First-principles data

With LAK, we obtain for ordered In0.5Ga0.5As0.5Sb0.5 (Pmm2, no. 25) (cell parameters taken from InGaPSb) a calculated smallest direct gap of 0.164 eV. Calculations on ordered Sn0.75Si0.25C (P-43m, no. 215) with PW91 yield a hole mass (harmonic mean over directions) of 0.506 m_e. Calculations on ZnGeN2 (P-6m2) with r2SCAN+rVV10 yield a lattice constant a of 3.225 Å, a lattice constant c of 5.621 Å, a density of 5.444 g/cm³ and a mean distance to the nearest neighbour of 1.862 Å. Calculations on InAlPAs (R3m) (-1% biaxial strain in the (10-10) plane) with PBEsol yield a volume of 24 Å³ per atom. Calculations on KScSTe (Pmm2, no. 25) with r2SCAN (remark: doubtful) yield a hole mass (harmonic mean over directions) of 0.746 m_e. With LDA, we obtain for Al3P2As (P3m1, no. 156) a transverse speed of sound in a polycrystal of 4.025 km/s and an elastic Debye temperature of 484.9 K. With optB86b-vdW, we obtain for Mn3Co3GaSi (P4mm) a calculated band gap of 0.0 eV. Experimentally, unstrained TiO2 (anatase, I41/amd) has a smallest direct gap of 3.98 eV (experiment quoted from earlier work). Calculations on titanium dioxide-II (Pbcn, no. 60) (uniaxial [001] strain of +0.5%) with GFN1-xTB (tight binding) yield a calculated smallest direct gap of 2.031 eV. Calculations on PbZrO3 (Pm-3m) (on the lattice of PbTiO3) with LAK (remark: without LO-TO splitting) yield a highest zone-center phonon frequency of 752 cm⁻¹. Calculations on ordered Hf0.25Zr0.75Se2 (P-4m2, no. 115) with HSE06@PBE (remark: doubtful: the step to a band edge, which was taken from another method's bands, may not hold here) yield a calculated band gap of 1.1 eV. With PBE, we obtain for Sr2HfSnO6 (C2/m, no. 12) a formation energy of -2.8 eV per atom. Calculations on InGa2N3 (R3) (-1.2% biaxial strain in the (0001) plane) with GFN1-xTB (tight binding) yield an energy relative to the unstrained cell of 2.327 meV/atom and a mean in-plane stress, positive in tension of -2.223 GPa. With PBE, we obtain for Na2TaSbO6 (R-3, no. 148) (under an applied pressure of 9 GPa) a volume of 11 Å³ per atom. Calculations on AuCuSn2 (P-3m1, no. 164) ((0001) in-plane biaxial strain of +3%, no out-of-plane cell relaxation) with RPBE yield a density of states within about 0.4 eV of the Fermi level of 0.387 states/eV per atom, an energy relative to the unstrained cell of 18.05 meV/atom and a mean in-plane stress, positive in tension of 3.835 GPa. With PBEsol, we obtain for ordered Zr0.4Ti0.6N (C2/m, no. 12) (uniaxially strained by +3% along [001], zero transverse strain) a density of states within about 0.2 eV of the Fermi level of 0.412 states/eV per atom, an energy relative to the unstrained cell of 12.75 meV/atom and a uniaxial stress, positive in tension of 13.09 GPa. Calculations on LiMgZnMn3O8 (R3m) (-2.25% biaxial strain in the (0001) plane) with PBEsol yield a strain normal to the (0001) plane of 1.626 %.